r2SCAN predicts that GeLi2O5V in No. 129 (remark: the magnetic order is undecided) has a net magnetization of 0.00 Bohr magnetons per atom.

PBE predicts that B2 BeFe has a net magnetization of 0.84 Bohr magnetons per atom.

r2SCAN predicts that F4Si in No. 217 has a cell volume per atom of 15.5 A^3/atom. Experimentally, it has a volume of 15.83 Å³/atom (diffraction).

r²SCAN+rVV10 gives Bi2Cl3InTe3 in No. 8 an enthalpy of formation of -0.74 eV/atom.

r²SCAN+rVV10 gives RbNaTi2O5 (rubidium sodium titanium oxide) in No. 8 a density ρ of 3.43 g/cc, an energy above the convex hull of competing phases of 69 meV per atom and a cohesive energy of 5.78 eV/atom.

r²SCAN+rVV10 gives Cl3OW in No. 2 a cell volume per atom of 22.5 A^3/atom.

r2SCAN gives AgC4N3 in No. 46 a theoretical smallest direct band-gap energy Eg,dir of 3.76 eV.

r²SCAN+rVV10 predicts that BaMg2Te3 (barium magnesium telluride) in No. 63 has a density ρ of 4.97 g/cc, an energy above the convex hull of competing phases of 40 meV per atom and a cohesive energy of 3.58 eV/atom.

r²SCAN+rVV10 gives K2CuF4 in Cmce (remark: the magnetic order is undecided) a maximum local magnetic moment of 0.76 Bohr magnetons, a magnetization of 0.11 T and an energy of the lowest non-ferromagnetic order relative to the ferromagnetic state of 0.0 meV per magnetic atom.

r2SCAN gives Bi2WO6 (bismuth tungsten oxide) in No. 12 a net magnetization of 0.00 Bohr magnetons per atom.

HSE06 gives CsKPt3Se4 (cesium potassium platinum selenide) in No. 67 a theoretical smallest direct band-gap energy Eg,dir of 2.09 eV.

r²SCAN+rVV10 predicts that CsKSr2Cl6 (cesium potassium strontium chloride) in No. 59 has a cell volume per atom of 31.6 A^3/atom.

HSE06 predicts that Tl4BaTe3 (thallium barium telluride) in No. 130 has a theoretical bandgap of 0.84 eV.

r²SCAN+rVV10 predicts that RbPt4Sb2 (rubidium platinum antimonide) in No. 65 has a density ρ of 11.34 g/cc, an energy above the convex hull of competing phases of 15 meV per atom, a cohesive energy of 4.78 eV/atom and a DOS(EF) of 0.39 per eV per atom.

HSE06 gives KSiO2(OH) in P21 a theoretical smallest direct band-gap energy Eg,dir of 6.61 eV.

r2SCAN gives LiNiF3 in R3c a net magnetization of 0.00 Bohr magnetons per atom.